First-principles data

Task: estimate the r2SCAN0 result for the O_i^× defect in FeAs2O in Pmc21 (supercell size: 32 atoms).
Answer: calculated max. energy gap near EF 2.241 eV, calculated energy separation between the highest filled and lowest empty states 2.241 eV, net μ_spin per cell 0.000 μ_B and largest local spin magnetic moment μ_spin 3.466 μ_B

Q: What does optB88-vdW give for a neutral Bi-on-Ge antisite in Y6Ge2BiTe3 in C2/m (36-atom cell, from the pure elements) (remark: doubtful: it includes the strain energy of another functional's geometry)?
A: The defect formation enthalpy ΔHf is 0.41 eV.

Measurements on undoped TeO2 (P41212) find a band gap of 3.58 eV (powder, 295 K, diffuse reflectance).
Q: What does r2SCAN+SOC give for Na substituting for Te in alpha-TeO2 in P41212 (25% Na) (remark: doubtful: a missing or small moment may come from starting with too little spin, or none)?
A: The calculated max. energy gap near EF is 1.527 eV and the calculated energy separation between the highest filled and lowest empty states is 0.000 eV.

Task: estimate the HISS result for the (001) surface of Ta2W in Cmcm (9.2 Å film) (remark: doubtful: it includes the strain energy of another functional's geometry).
Answer: surface energy 3.16 J/m^2

Q: What does HSEsol+SOC give for the (11-20) surface plane of TaW2MoN4 in P-6m2 (thickness t = 4.3 Å)?
A: The D(E) averaged from about 0.2 eV below to about 0.2 eV above EF is 0.317 states/eV per atom.

Task: estimate the r2SCAN+SOC result for Al8C3N4 in R-3m.
Answer: D(E) averaged from about 0.4 eV below to about 0.4 eV above EF 0.083 states/eV per atom

Q: What does PBEsol+DMFT give for MgTi2Pt2 in P4/mbm?
A: The long-time d-shell moment in the paramagnet (maximum over sites) is 0.128 μ_B, the maximum equal-time d-shell moment is 1.623 μ_B and the quasiparticle mass renormalisation is 1.144.

Q: What does SG4 give for a (100) film of La5Ir2Zn5 (about 12 Å thick (on the ordered crystal's own axes), with Sc for the outermost La)?
A: The D(E) averaged from about 0.2 eV below to about 0.2 eV above EF is 0.861 states/eV per atom.

Task: estimate the rev-vdW-DF2 result for the (110) surface of Au2Al in Fm-3m (12.7 Å film) (remark: doubtful: it includes the strain energy of another functional's geometry).
Answer: surface energy 1.08 J/m^2

Q: What does DFT-PBEsol give for the (100) surface plane of YRhPO in P4/nmm (thickness t = 5.9 Å)?
A: The surface energy is 1.44 J/m^2.

Task: estimate the DFT (LDA) result for Rb8Sn4Te19I in Cm.
Answer: calculated energy separation between the highest filled and lowest empty states 0.000 eV

Measurements on PtSe2 (P-3m1) find a = 3.727 Å (1T bulk).
Q: What does r2SCAN+D3(BJ) give for sudovikovite (PtSe2)?
A: The a-axis length is 3.730 Å and the unit cell dimension c is 5.232 Å.

Task: estimate the r2SCAN+D3(BJ) result for TiGaAl in I41/amd.
Answer: D(E) averaged from about 0.4 eV below to about 0.4 eV above EF 0.403 states/eV per atom

Task: estimate the r2SCAN+rVV10 result for the (100) surface plane of PbB2Se4 in I422 (thickness t = 14.8 Å).
Answer: surface energy 0.38 J/m^2

Task: estimate the r2SCAN+rVV10 result for CrPt3 in P63/mmc.
Answer: formation energy per atom -0.24 eV atom⁻¹

Task: estimate the DFT-PBEsol result for Zr6CN3 in C2.
Answer: formation energy per atom -1.42 eV atom⁻¹

Task: estimate the DFT-HSE06 result for LiAlS2 in I-42d.
Answer: volume per atom 19.7 A^3/atom

Q: What does DFT-r2SCAN give for FePt4Pd4 in I4/mmm?
A: The a-axis length is 8.289 Å, the unit cell dimension c is 3.893 Å, the density ρ is 15.67 g cm⁻³, the mean distance to the closest neighbouring atom is 2.716 Å and the minimum atomic pair distance r_min is 2.699 Å.

Task: estimate the DFT-r2SCAN result for the (010) surface plane of Sc2HfPd3Ge3 in Amm2 (thickness t = 11.6 Å).
Answer: surface energy 1.75 J/m^2

In the lab, CaO (Fm-3m) shows a = 4.8 Å (cF8) and a density of 3.32 g/cm³ (293 K, approximate).
Task: estimate the DFT-r2SCAN result for rock-salt CaO in Fm-3m.
Answer: a-axis length 4.795 Å, density ρ 3.379 g cm⁻³, mean distance to the closest neighbouring atom 2.397 Å and average nearest-neighbor distance around Ca (CN = 6) 2.397 Å

Q: What does DFT-r2SCAN give for In3AlN2As2 in Pm?
A: The D(E) averaged from about 0.4 eV below to about 0.4 eV above EF is 0.093 states/eV per atom.

Q: What does DFT-PBEsol give for the (10-10) surface plane of TiV2 in P63/mmc (thickness t = 4.3 Å)?
A: The D(E) averaged from about 0.2 eV below to about 0.2 eV above EF is 1.539 states/eV per atom.

Q: What does DFT-r2SCAN give for the V_Cr^× defect in CrPd2Au in P4/mmm (supercell size: 32 atoms)?
A: The mean outward displacement of first-shell atoms from the defect site is -0.013 Å and the maximum displacement of a host atom from its unrelaxed position is 0.042 Å.

Task: estimate the DFT-HSE06 result for Ag3TeSe3F in R3m.
Answer: volume per atom 27.4 A^3/atom